DFT results

Compound; Space group; Theory; Atomic volume [Å^3/atom]; measured
Zr3Ni2Si3; Pnma, orthorhombic; r²SCAN; 17; -
Sr2Dy2Cu4Mg2S9; C2/m; r²SCAN; 20; -
Ba2TiO4 (barium orthotitanate); I4/mmm, tetragonal; r2SCAN+rVV10; 15; Ba2TiO4 (P21/c): volume = 17.61 Å³/atom (diffraction)
Ca2(C2)(CN2); C2/m; PBEsol; 15; -
IrO2H; R-3m, rhombohedral; r²SCAN; 9; -
MoSeS (molybdenum sulfide selenide); Cm, monoclinic; r²SCAN; 20; -
CrTi2O5; P-1, triclinic; r2SCAN+U; 11; CrTi2O5 (C2/c): volume = 10.37 Å³/atom (diffraction)
Zr3Ru4Al12; Cmcm, orthorhombic; r²SCAN; 16; -
PrPt6B2; P6/mmm; r²SCAN; 17; -
Li2HgSiTe4; I-42m; r2SCAN+rVV10; 30; -
Mg4W3Mo2N10H2; Cmcm; r2SCAN+rVV10; 9; -
CsRbLa2Th2Ti2O12; P4mm, tetragonal; r²SCAN; 16; -
HgSe (mercury selenide); Pm-3n, cubic; r2SCAN+rVV10; 36; HgSe (F-43m): volume = 28.07 Å³/atom (diffraction)
ZnIn2GeN4; Pna21, orthorhombic; r²SCAN; 13; -
WMo2C3; R32, rhombohedral; r²SCAN; 10; -
La3NTe; Cmcm; r2SCAN+rVV10; 28; -